{"compound": "α-quartz germanium dioxide", "space_group": "P3₂21", "system": "-1.2% biaxial strain in the (0001) plane", "measured": "unstrained GeO2 (P3221): volume 13.53 Å³/atom (diffraction)", "method": "DFT (PBE)", "volume [Å³ per atom]": 14.1}
{"compound": "CaCo₂SnO₆", "space_group": "R32", "system": "at 6 GPa", "method": "DFT (PBEsol)", "volume [Å³ per atom]": 9.5}